DFT results

[HSE06+D3(BJ)] orthorhombic vanadium(III) oxide chloride in Pmmn, #59, +0.75% equibiaxial strain in (001): maximum local spin moment = 1.539 Bohr magnetons [expt.: unstrained VOCl (orthorhombic, Pmmn): ordered moment = 1.48 μB (for V, 4 K)]
[GGA-PBE] Ni2In3 in P-3m1, -1% biaxial strain in the (0001) plane (remark: doubtful): strain energy per atom = 2.127 meV atom⁻¹
[GGA-PBEsol] orthorhombic Al4TiW in Amm2, #38: DOS within ~0.2 eV of E_F = 0.604 states/eV per atom
[AM05] SiO2 in P6422, -1% uniaxial strain along [11-20]: computed direct band gap = 5.991 eV [expt.: unstrained SiO2 (P42/mnm): optical gap = 8.75 eV (single crystal, 290 K, optical absorption threshold)]
[GGA-PBE] ZrGeSi2O8 in C2/m, at 8 GPa: computed direct band gap = 3.104 eV
[DFT-LDA] tetragonal copper(II) oxide in P4_2/mmc, #131, -1.2% [001] uniaxial strain: softest optical mode frequency at q = 0 (negative if unstable) = 175.8 cm-1
[PW91] trigonal ordered W0.375Mo0.625N in P3m1, #156, at a pressure of 6 GPa: computed band gap E_g = 0.00 eV
[PET-OMAD-S (machine-learned potential)] Mo2TiN3 in P2/m: incompressibility = 295 GPa
[GGA-PBE] trigonal ordered AlP0.25As0.25Sb0.5 in P3m1, #156: E_f = -0.30 eV per atom
[GGA-PBEsol] trigonal AlInNSb in P3m1, #156: DOS within ~0.2 eV of E_F = 0.228 states/eV per atom
[GLLB-SC] rhombohedral yttrium monoaluminate in R-3c, #167, [0001], [1-100] shear strain component = +1.12%: computed band gap E_g = 8.46 eV
[PBE+U] monoclinic Gd2NiO6Pt in P2_1/c, #14: atomic volume = 12.1 Å³/atom
[GGA-PBEsol] thallium indium sulfide-II: computed band gap E_g = 0.35 eV [expt.: TlInS2 (layered, C2/c): band gap = 2.28 eV (fundamental absorption edge)]
[PBE0] monoclinic ordered Cd0.25Zn0.75S in Pm, #6, -0.8% equibiaxial strain in (100): computed band gap E_g = 3.45 eV [expt.: Cd0.25Zn0.75S (alloy, P63mc): band gap = 3.2 eV (film, optical absorption)]
[rev-vdW-DF2] trigonal HfMoSe6Sn in P3m1, #156: E_f = -0.64 eV per atom
[PET-OMat-S (machine-learned potential)] monoclinic ordered Sc0.875Ga0.125N in C2/m, #12: softest optical mode frequency at q = 0 (negative if unstable) = 91.71 cm-1